According to MS1, TaNiCu4 (space group F-43m) has a volume of 12 Å³ per atom.
According to hybrid DFT (HSE06), YSc2InN4 (space group Cmmm) (biaxially strained by -0.5% in the (001) plane) has a volume of 12 Å³ per atom.
According to DFT-PBEsol, La3YAl8 (space group P3m1) has a volume of 21 Å³ per atom.
According to PET-OMat-S (machine-learned potential), VNi6Sn (space group P4/mmm) has a volume of 12 Å³ per atom.
At the optB88-vdW level, Cd2Hg2SSeTe2 (space group Amm2) shows a volume of 32 Å³ per atom.
According to AM05, Ca2MgSe3 (space group Immm) has a volume of 24 Å³ per atom.
According to DFT (LDA), ordered ZnSe0.5Te0.5 (space group P3m1) has a volume of 24 Å³ per atom.
In experiments on MoP (P-6m2), the volume is 14.35 Å³/atom (diffraction). According to TM, MoP (space group Cmcm) has a volume of 14 Å³ per atom.
According to DFT (r2SCAN), RbAg3Mg4Sb4 (space group I4mm) has a volume of 31 Å³ per atom.
According to HSE12, CaLaCu (space group Cmcm) has a volume of 32 Å³ per atom.
According to DFT-PBEsol, MgZnCdSe2Te (space group P1) has a volume of 27 Å³ per atom.
According to DFT-PBEsol, Pt3Au6ZnHg2 (space group Cmm2) has a volume of 17 Å³ per atom.
According to hybrid DFT (HSE06), CdY3N (space group Pm-3m) has a volume of 22 Å³ per atom.
According to MACE-MPA-0 (machine-learned potential), ordered PbSe0.25Te0.75 (space group P4/mmm) (biaxially strained by +1.5% in the (110) plane) has a volume of 35 Å³ per atom.
At the DFT (LDA) level, MgCu2SiSTe3 (space group Cm) shows a volume of 24 Å³ per atom.
According to hybrid DFT (HSE06), Lu2Ni2Al (space group Immm) has a volume of 18 Å³ per atom.